Comparing methods with experiment: lattice thermal conductivity at 300 K

L21 Fe2VAl: lab: 27 W/(m K) (thermal conductivity, Heusler, 300 K); 26 W/(m K) (thermal conductivity, polycrystal, 300 K, less the electrons' part, laser flash and 3-omega); 22.8 W/(m K) (thermal conductivity, polycrystal, 300 K, less the electrons' part, measured total less the Wiedemann-Franz part) | calculated: r²SCAN 90 W/(m K); Boltzmann equation in PET-MAD, on a structure that the potential relaxed and DFT didn't, by the Boltzmann equation in a learned potential 77.75 W/(m K); Boltzmann equation in r²SCAN 89.46 W/(m K)
fcc Ir: lab: 146.5 W/(m K) (thermal conductivity); 147 W/(m K) (thermal conductivity, at STP) | calculated: r²SCAN 56 W/(m K)
rutile MnF2 (P42/mnm): lab: 7.7 W/(m K) (thermal conductivity, single crystal, along a, 300 K) | calculated: r²SCAN+U 7.2 W/(m K)
alpha-WB: lab: 46.89 W/(m K) (thermal conductivity) | calculated: r²SCAN 30 W/(m K)
Bi4Si3O12 (I-43d): lab: 3.29 W/(m K) (thermal conductivity, single crystal, 298 K, thermal diffusivity and specific heat) | calculated: r²SCAN 2.5 W/(m K)
La2O2S (P-3m1): lab: 0.05 W/(cm K), or 5 W/(m K) (thermal conductivity, hexagonal, single crystal) | calculated: Boltzmann equation in PET-OMat, on a structure that the potential relaxed and DFT didn't, by the Boltzmann equation in a learned potential 8.53 W/(m K); Boltzmann equation in PET-MAD, on a structure that the potential relaxed and DFT didn't, by the Boltzmann equation in a learned potential 9.27 W/(m K)
CuSbS2 (Pnma): lab: 1.5 W/(m K) (thermal conductivity, 300 K) | calculated: Boltzmann equation in r²SCAN+rVV10 3.48 W/(m K); Boltzmann equation in the hybrid HSE06+D3, by the Boltzmann equation in HSE06 4.29 W/(m K); Slack's formula on r²SCAN+D3's elastic constants 3.1 W/(m K)
C54 TiSi2 (Fddd): lab: 46 W/(m K) (thermal conductivity, 298 K); 46.4 W/(m K) (thermal conductivity, 293 K) | calculated: r²SCAN 31 W/(m K)
hcp Co: lab: 105 W/(m K) (thermal conductivity, 273 K); 100 W/(m K) (thermal conductivity, hexagonal, 298 K); 1.04 W/(cm K), or 104 W/(m K) (thermal conductivity, 300 K); 99.2 W/(m K) (thermal conductivity, near room temperature) | calculated: r²SCAN 23 W/(m K)
Ti3AlC2 (P63/mmc): lab: 40 W/(m K) (thermal conductivity, hexagonal MAX phase, ceramic, 298 K) | calculated: r²SCAN 34 W/(m K)
orthorhombic perovskite LaCrO3: lab: 0.04 W/(cm K), or 4 W/(m K) (thermal conductivity, perovskite) | calculated: r²SCAN+U 6.1 W/(m K)
CdTe (F-43m): lab: 7.5 W/(m K) (thermal conductivity, 300 K); 5.28 W/(m K) (thermal conductivity, 295 K, photopyroelectric diffusivity and effusivity); 0.06 W/(cm K), or 6 W/(m K) (thermal conductivity, zincblende); 5.85 W/(m K) (thermal conductivity, sphalerite, 300 K) | calculated: Boltzmann equation in PET-MAD, on a structure that the potential relaxed and DFT didn't, by the Boltzmann equation in a learned potential 5.61 W/(m K)
CaMnO3 (Pnma): lab: 3.5 W/(m K) (thermal conductivity, polycrystal, 295 K); 4.15 W/(m K) (thermal conductivity, 295 K) | calculated: r²SCAN+U 8.8 W/(m K)
ScF3 (Pm-3m): lab: 9.6 W/(m K) (thermal conductivity, single crystal, 300 K, absolute steady-state axial heat flow) | calculated: Boltzmann equation in PET-OMat (on a structure that the potential relaxed and DFT didn't), by the Boltzmann equation in a learned potential 4.9 W/(m K)
KMgF3 (Pm-3m): lab: 10 W/(m K) (thermal conductivity, 295 K) | calculated: Boltzmann equation in PET-MAD, on a structure that the potential relaxed and DFT didn't, by the Boltzmann equation in a learned potential 7.95 W/(m K)
YbTe (Fm-3m): lab: 2.01 W/(m K) (thermal conductivity, 300 K, lattice part, approximate) | calculated: Boltzmann equation in the hybrid HSE06, by the Boltzmann equation in HSE06 6.97 W/(m K); Boltzmann equation in the hybrid HSE06 7 W/(m K)